SrAu₃Ni₂ (space group P6/mmm, hexagonal)
functional: MS1
calculated electronic band gap: 0.00 eV

TiSi₃C₄ (space group Amm2, orthorhombic)
functional: sX-LDA
calculated electronic band gap: 2.13 eV

Pd₂NiSi₄ (space group C2/m, monoclinic)
functional: HSE06
calculated electronic band gap: 0.00 eV

FeSi₂ (space group C2/m, monoclinic)
functional: HISS
remark: doubtful
calculated electronic band gap: 0.92 eV
measured: FeSi2 (beta (orthorhombic), Cmce): band gap 0.81 eV (single crystal, 70 K, optical transmission)

ScGe₂BiTe₅ (space group P3m1, trigonal), -2% biaxial strain in the (0001) plane
functional: B1WC
calculated electronic band gap: 1.05 eV

C5H7F2N5 (space group Pnma)
functional: HSE06+D3
calculated electronic band gap: 4.52 eV

MoCrSb₄ (space group Cm, monoclinic), -1.2% biaxial strain in the (001) plane
functional: HSE06
calculated electronic band gap: 0.00 eV

PtTi₄Al₅ (space group P4/m, tetragonal), +1.2% uniaxial strain along [001]
functional: BLYP
calculated electronic band gap: 0.00 eV